Computed values

With MACE-MPA-0 (machine-learned potential), we obtain for tetragonal Ir3Ag3Sb2 (space group P4mm) a bulk modulus of 106 GPa.
Calculations on zinc-blende GaSb (space group F-43m) with PBE+D3 yield a bulk modulus of 48 GPa. Experiment gives GaSb (F-43m) a bulk modulus of 57 GPa.
With PET-OMat-S (machine-learned potential), we obtain for cubic VIrSi (space group F-43m) a bulk modulus of 176 GPa.
With PET-OMAD-S (machine-learned potential), we obtain for NaCl-type caesium hydride a bulk modulus of 9 GPa. In the lab, it shows a bulk modulus of 7.6 GPa (X-ray diffraction).